Computed values

r2SCAN, against HSE06's band edges predicts that vanadium incorporated on the Al sublattice in GaAl₂P₃ (space group Cc) has a donor ionization energy ΔED from the conduction band edge of 1.94 eV, an acceptor CTL w.r.t. VBM of 2.06 eV and a deepest defect level measured from the nearest band edge of 0.35 eV.

DD-r2SCANH predicts that Ca₂Ti₃O₈ (space group C2/m) has a calculated Eg of 5.25 eV.

DFT (r2SCAN) gives the (001) surface of La2CuSnO6 (space group P21/m) (remark: on (001), next to La and O) an Ea(H₂* dissociation, r2SCAN) of 0.45 eV, an Ea(H₂(g) dissociative adsorption, r2SCAN) of 0.256 eV and a r2SCAN TS energy for H₂ dissociation relative to the gas-phase molecule and clean surface of 0.26 eV.

RPBE gives Fe₇Ni (110) (space group Im3̄m) a hydrogen adsorption energy calculated with the RPBE functional of -0.52 eV, a RPBE adsorption energy of CH₃ of 0.62 eV and a ΔE(*H) − ΔE(*CH₃) (GGA-RPBE) of -1.13 eV.

r2SCAN+rVV10 predicts that Hg₂CdSe₃ (space group Imm2) has a net spin moment of 0.00 μ_B/atom.

r2SCAN+rVV10 predicts that the (013) surface of BaY2MgO5 (space group Immm) (remark: about 0.7 eV less on a face of like energy) has a semilocal electron affinity χ = E_vac − EC of 1.83 eV and a VBM depth below vacuum (semi-local functional) of 5.25 eV.

DFT (r2SCAN) gives RbScO₂ (213̄0) (space group P6₃/mmc) a surface energy γ of 0.73 J/m².

DFT (r2SCAN) gives NbMoB₃ (space group Cmcm) a formation energy from the elements of -0.67 eV per atom.

DFT (r2SCAN) gives Ta₅NbC₄ (space group C2/m) a formation energy from the elements of -0.62 eV per atom.

DFT (r2SCAN) gives the (114) surface of TiBe8Sn7As16 (space group I-4) a surface energy γ of 0.88 J/m².

DFT (r2SCAN) predicts that PrScGe (space group I4/mmm) has a crystal density of 5.66 g/cm3, a signed distance to the hull of all other phases (positive above) of -45 meV atom⁻¹ and an electronic density of states at the Fermi level N(EF) of 0.49 per eV per atom.

RPA on RPBE's orbitals, for r2SCAN+rVV10's lowest face predicts that HfIn (space group P4/mmm) has a surface formation energy calculated within the random-phase approximation (RPA) of 1.49 J/m².

As measured, Ca3N2 (α, anti-bixbyite, Ia-3) has a band gap of 1.55 eV. DFT (r2SCAN) predicts that Ca₃N₂ (space group C2/m) has a calculated Eg of 1.94 eV.

DFT (r2SCAN) predicts that Ta₃Nb₂Ru (space group Imma) has a calculated Eg of 0.00 eV.

DFT (r2SCAN) gives Sr₃PbNiO₆ (112̄0) (space group R3̄c) a surface energy γ of 0.93 J/m².

r2SCANh gives RhBe₈Sn₃Si₄As₁₆ (space group I4̄) an atomic volume of 20.0 Å³/atom.

r2SCAN+U gives Ca₁₂Fe₄Al₄Zr₇TiSi₄O₄₈ (space group P1) a calculated Eg of 3.17 eV.

DFT (r2SCAN) predicts that beta-NaGaO₂ has a bulk modulus of 82 GPa.

DFT (r2SCAN) gives ScTa₆₃N₆₄ (space group Fm3̄m) a net spin moment of 0.00 μ_B/atom.

DFT (r2SCAN) gives LaBi₃Te₆ (100) (space group P2₁/m) a surface energy γ of 0.25 J/m².

hybrid DFT (HSE06) gives TlBa₃I₇ (space group Cmcm) a calculated Eg of 4.21 eV.

r2SCAN+rVV10 gives Bi₄Sb₃Te (space group P3̄m1) a crystal density of 8.21 g/cm3, a signed distance to the hull of all other phases (positive above) of 7 meV atom⁻¹, a cohesive energy per atom of 2.70 eV per atom and an electronic density of states at the Fermi level N(EF) of 0.14 per eV per atom.

DFT (r2SCAN) predicts that AuHf₁₂Sn₃O₃₂ (space group P1) has a rigidity modulus of 79 GPa and a Young's modulus of 207 GPa.

DFT (r2SCAN) gives the (100) surface of Gd6Zn23 (space group Fm-3m) a surface energy γ of 1.25 J/m².

hybrid DFT (HSE06) predicts that Sr3Ga2O6 (space group I4/mmm) (remark: without LO-TO splitting) has a top zone-centre optical mode of 659 cm^-1.

r2SCAN+rVV10 gives Ca₃PtAs₂ (space group Pnma) a net spin moment of 0.00 μ_B/atom.

DFT (r2SCAN) predicts that Ba3Cr2O8 (space group R-3m) has a bulk modulus of 79 GPa.

r2SCAN+rVV10 predicts that Bi₃AsTe₃S₃ (space group R3m) has a crystal density of 6.81 g/cm3, a signed distance to the hull of all other phases (positive above) of 39 meV atom⁻¹ and a cohesive energy per atom of 2.98 eV per atom.

DFT (PBEsol) predicts that Hf6N (space group P-31m) has a crystal density of 13.48 g/cm3, a signed distance to the hull of all other phases (positive above) of 19 meV atom⁻¹ and an electronic density of states at the Fermi level N(EF) of 0.91 per eV per atom.

DFT (r2SCAN) gives CoSi₂₆C₂₇ (space group F4̄3m) a rigidity modulus of 180 GPa and a Young's modulus of 426 GPa.

As measured, CoIn3 (P42/mnm) has a volume of 20.68 Å³/atom (diffraction). DFT (r2SCAN) gives CoIn₃ (space group P4₂/mnm) an atomic volume of 20.5 Å³/atom.

hybrid DFT (HSE06) predicts that PdAl₁₅W₈O₄₈ (space group C2) (remark: the magnetic order is undecided) has a maximum on-site magnetic moment of 0.53 μB and a volume magnetization μ0M of 0.02 T.